First-principles data

formula; symmetry; case; theory; remark; result; expt.
Sm2Hg2W3O12(SO4); No. 1; -; r2SCAN+rVV10; 4f levels left out; calculated band gap 3.16 eV; -
ZnAlNOF6; No. 143; -; r2SCAN+D3; -; formation energy -2.44 eV/atom; -
Rh6VO4(PO4)5; No. 44; -; DFT-r2SCAN; -; bulk modulus 119 GPa; -
hafnium beryllium silicide HfBeSi; No. 194; -; r2SCAN+rVV10; -; formation energy -0.70 eV/atom; -
Ge5P6; No. 12; temperature: 300; DFT-HSE06; -; "lattice thermal conductivity in its best direction at 300 K by the Boltzmann equation in HSE06 49.67 W/(m K); mean lattice thermal conductivity with one isotope of each element at 300 K by the Boltzmann equation in HSE06 23.98 W/(m K); share of the heat-carrying phonons' scattering that is by four-phonon collisions at 300 K by the Boltzmann equation in HSE06 8.6 %; free path beyond which half of the heat is carried at 300 K by the Boltzmann equation in HSE06 129.1 nm; lattice thermal conductivity along a at 300 K by the Boltzmann equation in HSE06 6.68 W/(m K); lattice thermal conductivity along b at 300 K by the Boltzmann equation in HSE06 49.67 W/(m K)"; -
sodium calcium lanthanum nitride Na5Ca2LaN2; No. 164; spin-orbit: if heavy; DFT-r2SCAN; -; resistivity at 300 K of a square wire 8 nm wide in r2SCAN, with any correction for spin-orbit coupling 15.5 μΩ cm; -
yttrium vanadium oxide Y3VO6; No. 148; -; r2SCAN+U; without scattering by spins; "lattice thermal conductivity along a at 300 K by the Boltzmann equation in r2SCAN+U 4.58 W/(m K); lattice thermal conductivity along b at 300 K by the Boltzmann equation in r2SCAN+U 4.58 W/(m K); lattice thermal conductivity along c at 300 K by the Boltzmann equation in r2SCAN+U 4.34 W/(m K); lattice thermal conductivity in its best direction at 300 K by the Boltzmann equation in r2SCAN+U 4.58 W/(m K); mean lattice thermal conductivity with one isotope of each element at 300 K by the Boltzmann equation in r2SCAN+U 4.50 W/(m K)"; -
Sr-Sn-Bi compound SrSn2Bi2; No. 166; -; r2SCAN+rVV10; -; formation energy -0.38 eV/atom; -
Au-Be compound Au4Be3; No. 139; -; DFT-PBEsol; -; resistivity at 300 K of a square wire 8 nm wide 18.6 μΩ cm; -
K2GeTe4; No. 62; -; DFT-r2SCAN; -; formation energy -0.66 eV/atom; -
TlYTe4; I4/mcm; start: r²SCAN, carriers: electrons; G₀W₀@r2SCAN, with spin-orbit coupling where it matters, averaged at 300 K, over all directions; -; mean electron mass by G0W0 0.41 mₑ; -
Ti3Po2O10; No. 60; -; DFT-HSE06; -; calculated band gap 3.85 eV; -
platinum(II) iodide; No. 53; -; DFT-r2SCAN; -; "shear modulus 3 GPa; Young's modulus 7 GPa"; -
yttrium ruthenium germanide YRu2Ge2; No. 139; -; DFT-r2SCAN; -; volume 17.6 Å³/atom; volume = 17.56 Å³/atom (diffraction)
hafnium zirconium boride Hf3ZrB6; No. 38; spin-orbit: if heavy; the bands' velocities (r2SCAN, with PBEsol's spin-orbit correction); -; plasma energy in r2SCAN, with any correction for spin-orbit coupling 4.13 eV; -
brownmillerite-type Sr2Fe2O5 (110) surface; No. 46; -; DFT-r2SCAN; -; surface energy 1.15 J/m2; -
samarium molybdenum oxide SmMoO3; No. 62; -; DFT-r2SCAN; -; "shear modulus 70 GPa; Young's modulus 187 GPa"; -
magnesium gallium nitride Mg3GaN; No. 221; -; r2SCAN, harmonic; -; "lowest optical phonon at Γ (negative if imaginary) by r2SCAN 162 cm⁻¹; highest phonon at Γ without the LO shift by r2SCAN 506 cm⁻¹; lowest phonon among the waves that double the cell (negative if imaginary) by r2SCAN 99 cm⁻¹; most imaginary phonon (negative, or 0 if there is none) by r2SCAN 0 cm⁻¹; top of the phonon spectrum by r2SCAN 514 cm⁻¹; mean phonon frequency by r2SCAN 258 cm⁻¹"; -
Cs2TlAs3P4; No. 62; -; r2SCAN+rVV10; -; "shear modulus 7 GPa; Young's modulus 18 GPa"; -
NiZn2; Cmmm; -; r2SCAN, at 300 K with vibrations; -; volume at 300 K with vibrations by r2SCAN 12.46 Å³ per atom; -
silver beryllium aluminum oxide AgBeAlO3; No. 156; -; DFT-HSE06; -; "calculated least direct gap 4.13 eV; calculated band gap with spin-orbit coupling 3.23 eV"; -
cadmium nickel platinum oxide CdNiPtO4; No. 91; temperature: 300, grain: 50, mass of: Cd, mass: 200.6; Boltzmann equation in r2SCAN+U, with Cd's mass set to 200.6; -; "mean width of the phonons, as a share of their frequency, at 300 K by the Boltzmann equation in r2SCAN+U, with one element's mass changed 1.01 %; share of the lattice thermal conductivity that is tunnelling between modes at 300 K by the Boltzmann equation in r2SCAN+U, with one element's mass changed 2.52 %; share of the heat-carrying phonons' scattering that is by four-phonon collisions at 300 K by the Boltzmann equation in r2SCAN+U, with one element's mass changed 3.8 %; free path beyond which half of the heat is carried at 300 K by the Boltzmann equation in r2SCAN+U, with one element's mass changed 151.5 nm"; -
CdGaAlSiAs4; No. 82; -; r2SCANh; -; static dielectric constant 12.3; -
B4As3P; No. 215; -; DFT-HSE06; -; formation energy -0.19 eV/atom; -